InAlSb2 (P3m1), P3m1 order with 17% unlike pairs by HSE06@PBE → theoretical energy gap 0.94 eV
Cl6K3Mo (Fm-3m, no. 225) by SCAN → largest local magnetic moment (spin contribution) 2.457 Bohr magnetons
AgBSi (P6_3/mmc, no. 194) by PBE (remark: doubtful: it includes the strain energy of another functional's geometry) → enthalpy of formation 0.40 eV atom⁻¹
rutile SnO2 (P42/mnm), -1.6% biaxial strain in the (001) plane by HSE06@PBE → theoretical energy gap 3.03 eV [experimental value: SnO2 (P42/mnm): band gap = 3.6 eV (n-type)]
hcp Re, +0.8% uniaxial strain along [1-100] by PBE → theoretical energy gap 0.00 eV [experimental value: unstrained Re (P63/mmc): band gap = 0 eV (a metal, no gap)]
AuEu2Pt (Fm-3m, no. 225), +1.2% biaxial strain in the (001) plane by SevenNet-l3i5 (machine-learned potential) → volume 25.5 A^3/atom
C5Ge3Pb5Sn3 (P3m1, no. 156) by rSCAN → DOS within ~0.4 eV of EF 0.281 states/eV per atom
ZnSiO3 (R32), +1.2% uniaxial strain along [0001] by LDA (remark: doubtful) → hole conductivity effective mass (directional harmonic mean) 1.254 m_0
Sc5GaN6 (C2/m) by SevenNet-0 (machine-learned potential) → volume 11.2 A^3/atom
CHf2N3Nb2 (Pm, no. 6) by r2SCAN → shortest bond length from N to its first coordination sphere 2.207 Å, longest N–neighbour distance in the first coordination sphere 2.430 Å
HfSi2Zr (Pmmm, no. 47) by PBE → density 7.522 g cm⁻³, mean nearest-neighbor separation 2.727 Å, lattice parameter along the a axis 3.807 Å, lattice parameter b 3.906 Å, lattice constant c 4.839 Å, average Hf-site bond length (12 nearest neighbors) 2.971 Å
Li2S4SnZn (I-4, no. 82) by SCAN → conduction-band effective mass 0.40 m_0